How well do first-principles methods describe Sb2Se3 (Pnma)?

Electron mass
- calculated, LDA: 0.161 m_e
- calculated, r2SCAN+D3(BJ): 0.182 m_e
- calculated, RPBE+D3: 0.177 m_e
- calculated, PBE+D3(BJ): 0.17 m_e
- lab: 2.2 m_e

Volume
- calculated, PBE+D4: 26.41 Å³/atom
- calculated, r2SCAN+D4: 28.08 Å³/atom
- calculated, BLYP+D3: 30.57 Å³/atom
- calculated, PET-OMat-S+D3(BJ) (machine-learned potential): 26.41 Å³/atom
- calculated, HSE06+D3: 25.65 Å³/atom
- calculated, PBE+D3: 28.21 Å³/atom
- calculated, PET-MAD-S 1.6+D3(BJ) (machine-learned potential): 27.88 Å³/atom
- calculated, MACE-MPA-0+D3(BJ) (machine-learned potential): 27.37 Å³/atom
- calculated, LDA: 26.13 Å³/atom
- calculated, SevenNet-l3i5+D3(BJ) (machine-learned potential): 26.41 Å³/atom
- calculated, SevenNet-0+D3(BJ) (machine-learned potential): 26.06 Å³/atom
- calculated, rev-vdW-DF2: 28.55 Å³/atom
- calculated, PBEsol+D3: 26.17 Å³/atom
- calculated, PET-OMAD-S+D3(BJ) (machine-learned potential): 24.58 Å³/atom
- lab: 26.92 Å³/atom (diffraction)
- lab: 27.09 Å³/atom (diffraction)

Direct gap
- calculated, GLLB-SC: 1.49 eV
- calculated, HSE03: 1.12 eV
- calculated, BLYP+D3(BJ): 0.94 eV
- calculated, RPBE+D3: 0.88 eV
- calculated, LDA: 0.75 eV
- calculated, r2SCAN0: 1.98 eV
- calculated, rSCAN: 1.01 eV
- calculated, HSE06: 1.28 eV
- calculated, r2SCAN: 1.02 eV
- calculated, PBE+rVV10L: 0.79 eV
- calculated, PBEsol+D3: 0.80 eV
- calculated, PBE0@PBE: 1.87 eV
- calculated, r2SCAN+D3(BJ): 1.02 eV
- calculated, PBE: 0.84 eV
- lab: 1.17 eV (smallest direct gap, orthorhombic, 298 K)
- lab: 1.22 eV (smallest direct gap)

Formation energy
- calculated, HSE06+D3: -0.282 eV/atom
- calculated, PET-OMAD-S+D3(BJ) (machine-learned potential): -0.254 eV/atom
- calculated, PBE+D3(BJ): -0.266 eV/atom
- calculated, PET-MAD-S 1.6+D3(BJ) (machine-learned potential): -0.288 eV/atom
- calculated, LDA: -0.213 eV/atom
- calculated, PBE+D3: -0.266 eV/atom
- calculated, BLYP+D3: -0.276 eV/atom
- calculated, rev-vdW-DF2: -0.24 eV/atom
- calculated, SevenNet-l3i5+D3(BJ) (machine-learned potential): -0.276 eV/atom
- calculated, MACE-MPA-0+D3(BJ) (machine-learned potential): -0.29 eV/atom
- lab: -127 kJ/mol, or -0.263 eV/atom (formation enthalpy, orthorhombic)
- lab: -127.6 kJ/mol, or -0.2645 eV/atom (formation enthalpy, orthorhombic, 298 K)

Highest zone-center phonon (calculated without LO-TO splitting)
- calculated, PBE+D3(BJ): 215.3 cm⁻¹
- lab: 213 cm⁻¹ (at 300 K, by Raman spectroscopy, on a single crystal)

Density
- calculated, PBE+D3(BJ): 6.052 g/cm³
- calculated, HSE06+D3: 6.22 g/cm³
- lab: 5.848 g/cm³